DFT results

Crystal & Symmetry & Case & Method & Result & experiment \\
\hline
MgCd3S3Se & P3m1 & -1.2% isotropic strain within the (0001) plane & DFT (r2SCAN) & length of lattice vector a 4.121 Å; cell length c 13.73 Å; density 4.415 g/cc; mean nearest-neighbor separation 2.527 Å; shortest S–neighbor distance in the first coordination shell 2.483 Å; d_max from S to its first coordination shell 2.547 Å & - \\
KTbS2 & R-3m & - & DFT-PBEsol & length of lattice vector a 4.014 Å; cell length c 21.71 Å; density 4.311 g/cc; mean nearest-neighbor separation 2.848 Å; average distance from Tb to its 6 nearest neighbors 2.744 Å & a = 4.051, c = 21.87 Å (α-NaFeO2 type, X-ray diffraction) \\
Ga2Al2P3As & Pmm2 & - & DFT (r2SCAN) & length of lattice vector a 3.904 Å; b 3.904 Å; cell length c 11.02 Å; density 3.572 g/cc; mean nearest-neighbor separation 2.382 Å & - \\
ordered Sn0.125Si0.875C & P-4m2 & - & DFT (r2SCAN) & length of lattice vector a 3.136 Å; cell length c 17.83 Å; density 3.896 g/cc; mean nearest-neighbor separation 1.909 Å & - \\
stannite Cu2HgSnSe4 & I-42m & - & DFT (r2SCAN) & length of lattice vector a 5.864 Å; cell length c 11.48 Å; density 6.411 g/cc; mean nearest-neighbor separation 2.473 Å; shortest Se–neighbor distance in the first coordination shell 2.418 Å; d_max from Se to its first coordination shell 2.685 Å & a = 5.818 Å (tetragonal), density = 6.47 g/cm³ (tetragonal, experimental density) \\
In2GaAl2P5 & I-4m2 & - & DFT (r2SCAN) & length of lattice vector a 3.982 Å; cell length c 28.30 Å; density 3.761 g/cc; mean nearest-neighbor separation 2.414 Å & - \\
FeMn4 & I4/m & external pressure of 12 GPa & DFT-PBEsol & length of lattice vector a 5.443 Å; cell length c 3.387 Å; density 9.120 g/cc; mean nearest-neighbor separation 2.391 Å; shortest Mn–neighbor distance in the first coordination shell 2.384 Å; d_max from Mn to its first coordination shell 2.459 Å & - \\
InAl3Sb4 & Cm & - & DFT (r2SCAN) & length of lattice vector a 14.70 Å; b 4.434 Å; cell length c 7.675 Å; density 4.605 g/cc; mean nearest-neighbor separation 2.686 Å; β (conventional cell) 100.0 ° & - \\
A15 Nb3Ir & - & - & DFT-PBEsol & length of lattice vector a 5.109 Å; density 11.73 g/cc; mean nearest-neighbor separation 2.630 Å & a = 5.135 Å (A15), density = 11.52 g/cm³ \\
GaVO4 & F-43m & - & DFT (r2SCAN) & length of lattice vector a 8.106 Å; density 2.303 g/cc; mean nearest-neighbor separation 1.716 Å & - \\
GeBiTe2Se & C2 & -0.5% isotropic strain within the (001) plane & r2SCAN+D3(BJ) & length of lattice vector a 7.174 Å; b 12.32 Å; cell length c 7.272 Å; density 6.363 g/cc; mean nearest-neighbor separation 2.581 Å; shortest Ge–neighbor distance in the first coordination shell 2.377 Å & - \\
Sc2GeSb2Te7 & P-3m1 & +2% isotropic strain within the (0001) plane & r2SCAN+rVV10 & length of lattice vector a 4.284 Å; cell length c 23.80 Å; density 5.702 g/cc; mean nearest-neighbor separation 2.967 Å; shortest Te–neighbor distance in the first coordination shell 2.860 Å; d_max from Te to its first coordination shell 3.167 Å & - \\
ScAu2Zn & P4/mmm & - & DFT-PBEsol & length of lattice vector a 3.254 Å; cell length c 6.450 Å; density 12.26 g/cc; mean nearest-neighbor separation 2.785 Å & - \\
Ba4Zr3O10 & I4/mmm & - & hybrid DFT (HSE06) & length of lattice vector a 4.193 Å; cell length c 30.16 Å; density 6.157 g/cc; mean nearest-neighbor separation 2.256 Å & - \\
ordered Mg0.2Zn0.8Te & I-4 & - & DFT-PBEsol & length of lattice vector a 9.704 Å; cell length c 6.148 Å; density 5.300 g/cc; mean nearest-neighbor separation 2.644 Å; average distance from Zn to its 4 nearest neighbors 2.632 Å & - \\
Pd3InSn2 & Cmmm & - & DFT (r2SCAN) & length of lattice vector a 5.651 Å; b 9.797 Å; cell length c 4.420 Å; density 9.113 g/cc; mean nearest-neighbor separation 2.760 Å; average distance from Pd to its 10 nearest neighbors 2.795 Å & - \\
4H-SnS2 & P6_3mc & external pressure of 4.5 GPa & r2SCAN+D3(BJ) & length of lattice vector a 3.604 Å; cell length c 11.07 Å; density 4.878 g/cc; mean nearest-neighbor separation 2.542 Å; shortest Sn–neighbor distance in the first coordination shell 2.541 Å; d_max from Sn to its first coordination shell 2.544 Å & SnS2 (berndtite-4H, P63mc) at ambient pressure: a = 3.65, c = 11.8 Å; SnS2 (α) at ambient pressure: density = 4.5 g/cm³ \\
KBa2BiO5 & Immm & -1% isotropic strain within the (010) plane & DFT (r2SCAN) & length of lattice vector a 4.237 Å; b 6.534 Å; cell length c 12.10 Å; density 5.976 g/cc; mean nearest-neighbor separation 2.330 Å; shortest K–neighbor distance in the first coordination shell 3.200 Å & - \\
Ta4Nb3 & I4/mmm & - & DFT (r2SCAN) & length of lattice vector a 3.307 Å; cell length c 23.10 Å; density 13.18 g/cc; mean nearest-neighbor separation 2.859 Å & - \\
AgInTe2 & I-42m & -0.5% biaxial strain in the (110) plane & DFT (r2SCAN) & length of lattice vector a 6.348 Å; cell length c 13.80 Å; density 5.707 g/cc; mean nearest-neighbor separation 2.682 Å; shortest In–neighbor distance in the first coordination shell 2.854 Å; d_max from In to its first coordination shell 2.859 Å & unstrained AgInTe2 (chalcopyrite, I-42d): density = 6.12 g/cm³ (X-ray) \\
rock-salt GaTe & Fm-3m & - & DFT (r2SCAN) & length of lattice vector a 5.860 Å; density 6.512 g/cc; mean nearest-neighbor separation 2.930 Å; shortest Ga–neighbor distance in the first coordination shell 2.930 Å; d_max from Ga to its first coordination shell 2.930 Å & GaTe (monoclinic, C2/m): density = 5.44 g/cm³ \\
AgSnGaF6 & P3 & -1.5% isotropic strain within the (0001) plane & DFT (r2SCAN) & length of lattice vector a 5.508 Å; density 5.618 g/cc; ε_zz (z normal to the (0001) plane) 1.408 % & - \\
wolframite InTaO4 & P2/c & -1% uniaxial strain along [010] & DFT (r2SCAN) & length of lattice vector a 4.867 Å; b 5.741 Å; cell length c 5.175 Å; density 8.265 g/cc; mean nearest-neighbor separation 1.961 Å; shortest Ta–neighbor distance in the first coordination shell 1.890 Å & InTaO4 (wolframite, P2/c): a = 4.826, b = 5.775, c = 5.155 Å (powder XRD, on the paper's own axes) \\
NbMo2 & Cmcm & external pressure of 2 GPa & DFT (r2SCAN) & length of lattice vector a 3.186 Å; b 13.58 Å; cell length c 4.500 Å; density 9.720 g/cc; mean nearest-neighbor separation 2.718 Å; shortest Nb–neighbor distance in the first coordination shell 2.757 Å & - \\